Calculated properties

Formula & Symmetry & System & expt. & Theory & Remark & Result \\
\hline
Cd$_2$Zn$_3$SeTe$_4$ & Cm & neutral tellurium vacancy (site 4 of 4), supercell size: 30 atoms, reference: pure elements & - & DFT (LDA) & doubtful: it includes the strain energy of another functional's geometry & energy of formation 3.38 eV \\
WMoC$_2$ & Pmm2 & - & - & DFT-PBEsol & - & cell length a 2.817 Å; b 2.895 Å; length of lattice vector c 5.011 Å \\
MgZnO$_2$ & R-3m & (11-20) surface plane, thickness t = 9.0 Å & - & DFT-PBE & doubtful: it includes the strain energy of another functional's geometry & E$_{surf}$ 1.77 J/m2 \\
zinc-blende AlSb & - & (110) surface plane, thickness t = 8.8 Å & electron affinity 3.65 eV (single crystal, (110) face, photoelectric threshold minus gap) & HSE06@PBE & - & electron affinity 3.77 eV \\
Mg$_3$CdF$_8$ & Pm-3m & - & - & DFT-PBEsol & - & volume per atom 10.8 Å^3/atom \\
Nb3CN2 & P-6m2 & neutral Nb vacancy (next to 3 C and 3 N), 24-atom cell & - & DFT-PBE & - & density of electronic states g(E) within roughly 0.4 eV on either side of the Fermi level 0.340 states/eV per atom \\
CdHgSeTe & R3m & - & - & Stillinger-Weber (force field) & - & volume per atom 30.9 Å^3/atom \\
NbSiC$_2$ & P3m1 & (11-20) surface plane, thickness t = 8.0 Å & - & DFT-PBE & - & density of electronic states g(E) within roughly 0.2 eV on either side of the Fermi level 0.328 states/eV per atom \\
OsPt$_4$ & R-3m & - & - & MACE-MPA-0 (machine-learned potential) & - & formation energy from the elements 0.04 eV atom⁻¹ \\
PtS$_2$ & - & neutral antisite sulfur on the platinum sublattice in a sheet, periodic cell with 36 atoms & - & DFT-HSE06 & - & calculated largest energy gap near the Fermi level 1.599 eV; calculated HOMO-LUMO gap 1.599 eV \\
C49 ZrSi$_2$ & - & (001) surface plane, thickness t = 3.7 Å & - & DFT-PBE & - & mean NN distance 2.492 Å; z$_{max}$ − z$_{min}$ of the slab's atomic positions 2.111 Å; shortest nearest-neighbor distance 2.351 Å \\
PtPdGeSi & Pmc2$_1$ & (010) surface plane, thickness t = 18.5 Å & - & DFT-PBE & - & E$_{surf}$ 1.62 J/m2 \\
spinel TiS$_2$ & - & (001) surface plane, thickness t = 9.6 Å & - & DFT-PBE & - & mean NN distance 2.342 Å; z$_{max}$ − z$_{min}$ of the slab's atomic positions 7.767 Å; shortest nearest-neighbor distance 2.293 Å \\
Cd$_2$V$_2$O$_7$ & C2/m & (110) surface plane, thickness t = 11.1 Å & - & DFT-r2SCAN & doubtful: it includes the strain energy of another functional's geometry & E$_{surf}$ 0.55 J/m2 \\
SnS & Pnma & (010) surface plane, thickness t = 4.0 Å & - & DFT-PBEsol & - & mean NN distance 2.549 Å; z$_{max}$ − z$_{min}$ of the slab's atomic positions 1.937 Å; shortest nearest-neighbor distance 2.549 Å \\
wurtzite-derived ZnSiN$_2$ & - & - & - & DFT-PBE & - & volume per atom 10.5 Å^3/atom \\
HfTiO4 & P21/m & (010) surface, 3.6 Å film & - & LDA+U & doubtful: it includes the strain energy of another functional's geometry & E$_{surf}$ 0.82 J/m2 \\
Ge$_2$PBr & - & neutral bromine vacancy in a sheet, with +2% equibiaxial in-plane strain applied to a 32-atom cell & - & PW91 & doubtful: the moment doesn't fit the electron count, so bands are partly filled on this k-mesh & net spin magnetic moment per cell 0.537 Bohr magnetons; largest atomic spin magnetic moment 0.070 Bohr magnetons \\
WMoSe$_4$ & Pmma & nanosheet, 3L & bulk WMoSe4 (alloy, P63/mmc): smallest direct gap 1.6 eV (80 K, reflectance) & PBE+D3(BJ) & - & calculated direct gap E$_g$,dir 1.207 eV \\
Y$_2$Al$_3$SnSi & Cm & (010) surface plane, thickness t = 10.3 Å & - & DFT-r2SCAN & - & density of electronic states g(E) within roughly 0.2 eV on either side of the Fermi level 0.429 states/eV per atom \\
Hf$_2$GeSiO$_8$ & I-4 & neutral oxygen vacancy (next to 1 Ge), supercell size: 24 atoms, reference: pure elements & - & MACE-MPA-0 (machine-learned potential) & - & energy of formation 4.18 eV \\
ZnGeN$_2$ & P2$_1$/c & (010) surface plane, thickness t = 15.9 Å & - & DFT-PBEsol & - & ionization energy 5.87 eV \\
SrAg$_4$AsSb & R3m & neutral antisite arsenic on the antimony sublattice, supercell size: 28 atoms, reference: pure elements & - & DFT-PBEsol & - & energy of formation -0.09 eV \\
Mn$_3$Sn & - & (0001) thin film, ~8 Å thick, outermost Mn replaced by Ni & - & PBE+D2 & - & electron work function 4.58 eV \\